We ran SevenNet-l3i5 (machine-learned potential) on Mn₅FePt₂Ni₈ (P-1) (-3% biaxial strain in the (001) plane) and found that its V/N is 11.8 Å³ per atom.

When fluorite-type PtAl2 (Fm-3m) is calculated with r2SCAN meta-GGA, the V/N is 17.1 Å³ per atom. Measurements on it find a volume of 17.20 Å³/atom (diffraction).

When FePtAl₂ (P4/mmm) is calculated with HSE12s, the V/N is 12.6 Å³ per atom.

We ran PET-MAD-S 1.6 (machine-learned potential) on LiGeBiSe3 (P3m1) (P3m1 order with 33% unlike pairs) and found that its V/N is 23.8 Å³ per atom.